Calculated properties

| Crystal | Symmetry | Functional | Remark | Result | measured |
|---|---|---|---|---|---|
| Na2PuSe3 | C2/m, #12 | r2SCAN+rVV10 | - | volume per atom 25.5 A^3/atom | - |
| ordered KI0.375Br0.125Cl0.5 | R-3m, #166 | r2SCAN+rVV10 shifted to the HSE06 gap | - | real part of the refractive index at 589 nm with the electric field perpendicular to c 1.66; n (E ∥ c, λ = 589 nm) 1.67 | - |
| Cs3PaTe4 | Cmmm, #65 | r2SCAN+rVV10 | - | formation energy per atom -1.20 eV/atom | - |
| stannite Cu2ZnSiS4 | I-42m | r²SCAN | - | average atomic basin volume of copper from Bader analysis 13.5 Å^3; average atomic basin volume of zinc from Bader analysis 13.0 Å^3; average atomic basin volume of silicon from Bader analysis 6.2 Å^3; average atomic basin volume of sulfur from Bader analysis 24.2 Å^3 | - |
| Ni9Ga2Ge | P4/mmm, #123 | r²SCAN | - | reflectivity (450 nm) 62 %; reflectivity (550 nm) 69 %; reflectivity (633 nm) 68 %; reflectivity (650 nm) 69 % | - |
| CaPuF6 | R-3m, #166 | r2SCAN+U | - | volume per atom 21.5 A^3/atom | - |
| HfNbS4 | C2/m, #12 | r2SCAN+rVV10 | - | average net Bader charge per Hf atom 2.15 e; average net Bader charge per Nb atom 1.90 e; average net Bader charge per S atom -1.01 e | - |
| Li6VO5Cl | F-43m, #216 | r²SCAN | - | shortest V–O distance 1.70 angstrom; shortest Li–O distance 1.93 angstrom; shortest Li–Cl distance 2.97 angstrom | - |
| ordered ZrTe0.5Se1.5 | C2/m, #12 | r2SCAN+rVV10 | - | elastic stiffness C11 36.8 GPa; elastic stiffness C12 8.5 GPa; elastic stiffness C13 23.2 GPa; elastic stiffness C22 103 GPa; elastic stiffness C23 22.1 GPa; elastic stiffness C33 72.3 GPa | - |
| Nb4GaC2S | P-6m2 | r²SCAN | metallic, and in good metals electrons carry most of the heat | Pugh's ratio B/G 1.74; longitudinal sound velocity 6.80 km/s; shear-wave speed cs 3.88 km/s; mean acoustic wave velocity 4.31 km/s; ΘD 531 K; κph,min 1.4 W/(m K) | - |
| stibiocolumbite (NbSbO4) | - | r2SCAN with spin–orbit coupling | - | valence-band spin splitting 5 meV; energy separation of the spin-split conduction bands 39 meV; spin-splitting coefficient αCB 0.09 eV Å | - |
| Na5CoO2Se | P4/mmm, #123 | r²SCAN | - | average atomic basin volume of sodium from Bader analysis 9.9 Å^3; average atomic basin volume of cobalt from Bader analysis 35.6 Å^3; average atomic basin volume of oxygen from Bader analysis 18.3 Å^3; average atomic basin volume of selenium from Bader analysis 49.8 Å^3 | - |
| Mo2Cr3C2 | C2/m, #12 | r²SCAN | - | principal EFG component Vzz at the Mo site -6.50 ×10²¹ V/m²; asymmetry parameter η of the Mo EFG tensor 0.73; Mo quadrupolar coupling magnitude 3.46 MHz; highest ν_NQR(Mo) 0.956 MHz; principal EFG component Vzz at the C site 0.75 ×10²¹ V/m²; asymmetry parameter η of the C EFG tensor 0.85 | - |
| Ti8Ir2Ga | C2/m, #12 | r²SCAN | - | average net Bader charge per Ti atom 0.77 e; average net Bader charge per Ir atom -2.35 e; average net Bader charge per Ga atom -1.46 e | - |
| SrTi8S16 | P-3m1 | r2SCAN+rVV10 | - | plasma frequency ωp 2.06 eV; Fermi velocity vF (rms) 2.75 ×10⁵ m/s; bulk resistivity × electron mean free path 33.3 ×10⁻¹⁶ Ω m²; minimum plasma frequency 0.07 eV; ωp,max 2.52 eV; product of resistivity and electron mean free path along the most favourable axis 22.2 ×10⁻¹⁶ Ω m² | - |
| Ta3Mo(PO4)6 | R3 | r2SCAN+U | - | Mo spin moment magnitude (with SOC) 1.76 Bohr magnetons; net spin moment with SOC 3.00 μB per formula unit | - |
| Ba4AcIr3O12 | C2/m | r²SCAN | - | density of states effective mass for electrons 7.6 mₑ; effective density of states in the conduction band at room temperature 5.2e+20 cm⁻³; gap to the next-higher conduction band in the same spin channel 0.58 eV; effective hole mass 3.7 mₑ; hole density-of-states effective mass 6.0 mₑ; valence-band effective DOS at room temperature 3.7e+20 cm⁻³ | - |
| PtAu2Sn3 | R-3c, #167 | r²SCAN | - | total DOS at the Fermi energy calculated with SOC 0.34 per eV per atom | - |
| V2Pd9Cu | P4/mmm, #123 | r²SCAN | - | total magnetic moment per atom 0.00 μ_B/atom | - |
| Pt(NH3)2Cl2 | P-1 | r2SCAN+rVV10 | - | volume per atom 11.3 A^3/atom | Pt(NH3)2Cl2 (P4/mnc): volume 11.83 Å³/atom (293 K, diffraction) |
| BiNi2InO6 | R3 | HSE | - | calculated direct gap Eg^dir 1.61 eV; calculated SOC-corrected band gap 1.47 eV | - |
| C12H10N2O4SZn | C2/c, #15 | r2SCAN+rVV10 shifted to the HSE06 gap | - | refractive index at 589 nm at 43° to the c axis 1.72; real part of the refractive index for E ∥ b at 589 nm 2.00; refractive index n at 38° from [100] (λ = 589 nm) 2.26 | - |
| Cs3BiF6 | P21/c, #14 | r²SCAN | - | average atomic basin volume of cesium from Bader analysis 37.4 Å^3; average atomic basin volume of bismuth from Bader analysis 17.7 Å^3; average atomic basin volume of fluorine from Bader analysis 18.9 Å^3 | - |
| La4Ir | I41/amd, #141 | r²SCAN | - | ρλ figure of merit along the worst transport axis 26.7 ×10⁻¹⁶ Ω m²; degree of transport spin polarisation 15 % | - |